Computed values

| compound | symmetry | theory | atomic volume [Å³ per atom] | observed |
|---|---|---|---|---|
| CuRhO2 | R-3m | r2SCAN+U | 10.3 | volume = 11.71 Å³/atom (diffraction) |
| VB2O4 | Pbcn | r2SCAN+U | 10.1 | - |
| NaLi7Mg4Cd4Bi8 | Cm | r2SCAN+rVV10 | 26.4 | - |
| Cu2ZnBeTe4 | I-42m | r2SCAN+rVV10 | 24.7 | - |
| In8GaPb2 | C2/m | r²SCAN | 26.8 | - |
| BaY2S4 | Pnma | r²SCAN | 25.8 | - |
| Sb4B2O9 | P21212 | HSE06 | 21.2 | - |
| TiO2 | Pmmn | r²SCAN | 11.4 | TiO2 (P42/mnm): volume = 10.39 Å³/atom (diffraction) |
| Mg2TiWN4 | I-4m2 | r²SCAN | 9.6 | - |
| YAG (Y3Al5O12) | Ia-3d | r²SCAN | 10.8 | volume = 10.77 Å³/atom (293 K, diffraction) |
| WOs3 | P63/mmc | r²SCAN | 14.4 | - |
| Lu5Zr3Co16 | P3m1 | r²SCAN | 14.4 | - |
| Ba2Ge | Fm-3m | r²SCAN | 43.0 | Ba2Ge (Pnma): volume = 38.42 Å³/atom (diffraction) |
| Tl2SrSb4Si4O20 | Pc | r2SCAN+rVV10 | 14.3 | - |
| Tl4RaSe7 | Pmn21 | r2SCAN+rVV10 | 30.7 | - |
| tantalum oxide trifluoride (TaOF3) | Immm | r2SCAN+rVV10 | 12.6 | - |
| Sb3AsO6 | P21 | r2SCAN+rVV10 | 16.2 | - |
| brannerite-type ZnV2O6 | C2/m | r2SCAN+U | 11.1 | ZnV2O6 (C2): volume = 11.07 Å³/atom (diffraction) |
| CaFeO3 | Pnma | r²SCAN | 10.5 | - |
| Ag2HgSnS4 | I-42m | r²SCAN | 24.7 | - |
| MnTi2O6 | Pnnm | r²SCAN | 10.0 | - |
| Co5Ni7 | Cmmm | r²SCAN | 10.6 | - |
| orthorhombic caesium lead chloride | Pnma | r2SCAN+rVV10 | 34.6 | CsPbCl3 (Pm-3m): volume = 35.22 Å³/atom (diffraction) |
| layered lithium cobalt dioxide | - | r2SCAN+U+rVV10 | 7.9 | volume = 8.04 Å³/atom (298 K, diffraction) |